Computed values

## Mn$_3$HgTe$_4$ in No. 1
r2SCAN+rVV10 results
net magnetic moment μ: 0.00 μ_B/atom

## double perovskite Sr2AlTaO6 in Fm-3m, -1.2% uniaxial strain along [001]
ωB97X results
calculated lowest direct bandgap: 10.37 eV
energy difference ΔE with respect to the unstrained lattice: 1.386 meV/atom
uniaxial stress (tension positive): -2.987 GPa

## Ba$_2$Sr$_2$Mg$_4$SiGe$_3$ in No. 107
GGA-PBEsol results
v$_L$ (polycrystal): 4.315 km s⁻¹
polycrystalline shear wave velocity: 2.597 km s⁻¹
elastic-constant Debye temperature T$_D$: 286.3 K

## wurtzite-stannite MgCu$_2$SiS$_4$, (010) in-plane biaxial strain of -2.4%
SCAN+rVV10 results
atomic volume: 17.9 Å3/atom
experimental value: unstrained MgCu2SiS4 (Pmn21): volume 18.83 Å³/atom (293 K, diffraction)

## BaSrZr2O6 in P-6m2
GGA-PBEsol results
hole conductivity effective mass (directional harmonic mean): 1.826 m0
Γ-point frequency of the computational cell's topmost phonon branch: 847.7 1/cm

## Hf$_2$RuPd in No. 225
GGA-PBEsol results
atomic volume: 17.0 Å3/atom

## Ca$_3$Bi$_2$Se$_6$ in No. 166
rVV10 results
atomic volume: 28.2 Å3/atom

## CdHg2Zn2Se5 in I-4m2
Stillinger-Weber (force field) results
K$_0$: 57 GPa

## MgPb3SnS5 in R3m, -1.2% uniaxial strain along [0001]
r²SCAN results
minimum optical phonon frequency ω$_{min}$ at the Γ point (imaginary modes negative): 31.19 1/cm

## TiTaW$_4$ in No. 65
r²SCAN results
atomic volume: 16.2 Å3/atom

## Si4CGe3 in Amm2, at 3 GPa
v2-sregTM results
DOS within ~0.2 eV of E$_F$: 0.066 states/eV per atom

## Sr3Lu4O9 in R32
r²SCAN results
formation energy from the elements: -3.49 eV atom⁻¹

## Ag2Ga2SeSTe2 in C2, monoclinic, +0.5% biaxial strain in the (001) plane
HSE06 results
unit-cell parameter a: 12.88 Å
lattice parameter b: 6.330 Å
unit-cell edge length c: 5.999 Å
ρ: 5.525 g/cm3
average nearest-neighbor distance ⟨d$_{NN}$⟩: 2.485 Å
shortest bond length from Se to its first coordination sphere: 2.444 Å

## WRuCoNi in No. 47, ε$_{biax}$ = +3% in the (001) plane, all other strains zero
r²SCAN results
minimum optical phonon frequency ω$_{min}$ at the Γ point (imaginary modes negative): 104.8 1/cm

## La$_3$GaO in No. 123
MACE-MPA-0 (machine-learned potential) results
remark: doubtful: it relaxed to a cell whose proportions differ from the given one's by over 8%
formation energy from the elements: -1.39 eV atom⁻¹

## B$_6$NP$_5$ in No. 25
PET-OMat-S (machine-learned potential) results
formation energy from the elements: -0.36 eV atom⁻¹